DFT results

With DFT (PBEsol), we obtain for Sn2CGe (Cm, monoclinic) a density of 6.225 g/cm³, a mean distance to the nearest neighbour of 2.343 Å, a lattice constant a of 14.43 Å, a lattice constant b of 3.857 Å, a lattice constant c of 9.632 Å and a β of the conventional cell of 105.9 °.
Calculations on Rh3Ge (Pm-3m, cubic) with DFT (PBE) (remark: doubtful) yield a density of 11.07 g/cm³.
With DFT (r2SCAN), we obtain for Zr5Te4 (I4/m, tetragonal) a density of 7.011 g/cm³, a mean distance to the nearest neighbour of 2.953 Å, a lattice constant a of 10.86 Å, a lattice constant c of 3.882 Å and a mean distance from the Zr site to its first shell of neighbours of 3.051 Å. As measured, Zr5Te4 (I4/m) has a = 10.766, c = 3.842 Å (293 K, diffraction).
Calculations on Sc3In2Al3N8 (Cm, monoclinic) (ordered Cm structure with 50% unlike-atom pairs) with DFT (PBEsol) yield a density of 5.471 g/cm³, a mean distance to the nearest neighbour of 2.089 Å, a lattice constant a of 9.785 Å, a lattice constant b of 4.447 Å, a lattice constant c of 8.673 Å and a β of the conventional cell of 116.3 °.
With rev-vdW-DF2, we obtain for PtMoTe4 (P-6m2, hexagonal) a density of 8.703 g/cm³, a mean distance to the nearest neighbour of 2.734 Å, a lattice constant a of 3.648 Å, a lattice constant c of 13.27 Å and a mean distance from the Pt site to its 6 nearest neighbours of 2.714 Å.
Calculations on Ag2PbSbI (P3m1) with rev-vdW-DF2 yield a density of 7.436 g/cm³, a mean distance to the nearest neighbour of 2.874 Å, a lattice constant a of 4.623 Å, a lattice constant c of 8.105 Å and a mean distance from the Sb site to its 7 nearest neighbours of 2.923 Å.
Calculations on GdGa2AlO6 (R3, rhombohedral) with DFT (PBEsol) yield a density of 6.615 g/cm³, a mean distance to the nearest neighbour of 1.958 Å, a lattice constant a of 5.161 Å, a lattice constant c of 13.70 Å and a mean distance from the Gd site to its 6 nearest neighbours of 2.321 Å.
With rVV10, we obtain for ZrPdS4 (P2/m, monoclinic) a density of 4.309 g/cm³, a mean distance to the nearest neighbour of 2.492 Å, a lattice constant a of 5.662 Å, a lattice constant b of 3.669 Å, a lattice constant c of 6.048 Å and a β of the conventional cell of 91.84 °.